First-principles data

Task: estimate the WC result for collapsed tetragonal calcium iron arsenide.
Answer: heat of formation -0.58 eV atom⁻¹

Task: estimate the PET-OMat-S (machine-learned potential) result for rhombohedral Zn₂SSe (space group R3̄m, no. 166).
Answer: heat of formation -0.44 eV atom⁻¹

Task: estimate the DFT-PBE result for rhombohedral Pb₂SSe (space group R3m, no. 160).
Answer: heat of formation -0.40 eV atom⁻¹

In experiments on RhO2 (P42/mnm), the formation enthalpy is -244.9 kJ/mol (powder, 298.15 K, solid-state EMF cell).
Task: estimate the DFT-PBEsol result for cubic RhO₂ (rhodium(IV) oxide) (space group Fm3̄m, no. 225) (remark: doubtful).
Answer: heat of formation -0.65 eV atom⁻¹

Q: What does DFT (r2SCAN) give for tetragonal Ni₃Pt₃FeMn (space group P4mm, no. 99) (remark: doubtful: it includes the strain energy of another functional's geometry)?
A: The heat of formation is -0.28 eV atom⁻¹.

Q: What does DFT (r2SCAN) give for SnGe2C (space group R3m) (remark: doubtful: it includes the strain energy of another functional's geometry)?
A: The heat of formation is 0.45 eV atom⁻¹.

Task: estimate the MACE-MPA-0 (machine-learned potential) result for Cd3Tl (space group R-3m).
Answer: heat of formation 0.04 eV atom⁻¹

Q: What does PW91 give for cubic Zn₂NiSc (space group Fm3̄m, no. 225)?
A: The heat of formation is -0.33 eV atom⁻¹.

Q: What does rSCAN give for hexagonal ZnScGe (space group P6̄2m, no. 189)?
A: The heat of formation is -0.57 eV atom⁻¹.

Task: estimate the PET-OMAD-S (machine-learned potential) result for orthorhombic ZrMoCSn (space group Pmm2, no. 25).
Answer: heat of formation 0.70 eV atom⁻¹

Q: What does PBEsol+D3(BJ) give for rhombohedral Cd₇S₄Se₃ (space group R3m, no. 160)?
A: The heat of formation is -0.59 eV atom⁻¹.

Q: What does PET-OMat-S (machine-learned potential) give for trigonal FeRhAsBi (space group P3m1, no. 156) (remark: not the ground state)?
A: The heat of formation is 0.03 eV atom⁻¹.

Q: What does PET-OMat-S (machine-learned potential) give for trigonal CuPtNi (space group P3m1, no. 156)?
A: The heat of formation is -0.03 eV atom⁻¹.

Q: What does DFT-PBE give for orthorhombic Os₃V₃GeSi₂ (space group Ima2, no. 46)?
A: The heat of formation is -0.28 eV atom⁻¹.

Task: estimate the DFT-PBEsol result for hexagonal Co₃Mn₂La (space group P6/mmm, no. 191).
Answer: heat of formation 0.05 eV atom⁻¹

Q: What does MACE-MPA-0 (machine-learned potential) give for rhombohedral Pt₄As₇Sb (space group R3, no. 146)?
A: The heat of formation is -0.50 eV atom⁻¹.

Q: What does DFT-PBE give for rhombohedral GaScN₂ (space group R3̄m, no. 166) (remark: doubtful: it includes the strain energy of another functional's geometry)?
A: The heat of formation is -0.89 eV atom⁻¹.

Task: estimate the DFT-PBEsol result for monoclinic Al₂In₃BN₆ (space group Cm, no. 8) (remark: doubtful: it includes the strain energy of another functional's geometry).
Answer: heat of formation -0.43 eV atom⁻¹

Q: What does SCAN give for trigonal Zn₂Be₂S₃Se (space group P3m1, no. 156)?
A: The heat of formation is -1.00 eV atom⁻¹.

Q: What does DFT-PBE give for Pb2CdSn3Te6 (space group P4/mmm)?
A: The heat of formation is -0.32 eV atom⁻¹.

Q: What does DFT-PBE give for rhombohedral GaIn₆As₇ (space group R3m, no. 160)?
A: The heat of formation is -0.24 eV atom⁻¹.

Q: What does rVV10 give for hexagonal ReBa₃H₇ (space group P6₃/mmc, no. 194) (remark: doubtful: it includes the strain energy of another functional's geometry)?
A: The heat of formation is -0.39 eV atom⁻¹.

Q: What does revPBE give for rhombohedral Ge₂SnN₄ (space group R3m, no. 160) (remark: doubtful: it includes the strain energy of another functional's geometry)?
A: The heat of formation is 0.26 eV atom⁻¹.

Task: estimate the vdW-DF2 result for rhombohedral Co₃TaLi₄O₈ (space group R3̄m, no. 166).
Answer: heat of formation -2.14 eV atom⁻¹

Q: What does DFT-PBE give for BaSr2Ta3O9 (space group Cmmm)?
A: The heat of formation is -2.88 eV atom⁻¹.

Task: estimate the SevenNet-0 (machine-learned potential) result for trigonal SbTaC₂ (space group P3m1, no. 156) (remark: doubtful: it includes the strain energy of another functional's geometry).
Answer: heat of formation 0.53 eV atom⁻¹

Task: estimate the DFT-PBE result for spinel trihafnium tetranitride.
Answer: heat of formation -1.84 eV atom⁻¹

Q: What does DFT (r2SCAN) give for CuSbTe2 (space group P3m1) (remark: doubtful: it includes the strain energy of another functional's geometry)?
A: The heat of formation is 0.09 eV atom⁻¹.

Q: What does DFT-PBEsol give for orthorhombic SnGe₂ (space group Pnnm, no. 58) (remark: doubtful: it includes the strain energy of another functional's geometry)?
A: The heat of formation is 0.25 eV atom⁻¹.

Task: estimate the PBE+U result for hexagonal Sn₃Sm₂Eu₃ (space group P6₃/mcm, no. 193).
Answer: heat of formation -0.63 eV atom⁻¹

Task: estimate the DFT-PBE result for rhombohedral ZrCdH₆ (space group R3̄m, no. 166) (remark: doubtful: it includes the strain energy of another functional's geometry).
Answer: heat of formation 0.10 eV atom⁻¹

Q: What does SevenNet-l3i5 (machine-learned potential) give for AgPO3 (space group R-3c)?
A: The heat of formation is -0.70 eV atom⁻¹.